DFT results

C$_{18}$H$_{12}$N$_{4}$ in P$\bar{1}$, +3% biaxial strain in the (001) plane by rVV10 → calculated band gap 1.5 eV
indium telluride (InTe$_{2}$) in P$\bar{3}$m1 by GGA-PBEsol → volume 29 Å3/atom
Ru2Rh3Ag3 in Pmm2 by r²SCAN → electronic density of states near the Fermi level (within about 0.2 eV) 0.862 states/eV per atom, spin polarization P close to the Fermi level 1.79 %, largest on-site spin moment 1.641 μ_B
sodium copper selenide (NaCuSe) in P6$_{3}$/mmc by r²SCAN → volume 20 Å3/atom; vs expt.: NaCuSe (P4/nmm): volume 19.11 Å³/atom (diffraction)
LuAlTa$_{2}$N$_{4}$O$_{2}$ in Fmm2 by r²SCAN → formation energy per atom -1.6 eV/atom
indium tin oxide (In$_{2}$Sn$_{2}$O$_{5}$) in P$\bar{3}$m1 by rev-vdW-DF2 → formation energy per atom -1.3 eV/atom
Bi2CN2O2 in P-3m1, on the lattice of Y2CN2O2 by PBEsol+SOC → calculated band gap 1.5 eV
ordered ScTa$_{0.5}$Nb$_{0.5}$O$_{4}$ in Pnc2, -1.2% biaxial strain in the (001) plane by GGA-PBEsol → volume 11 Å3/atom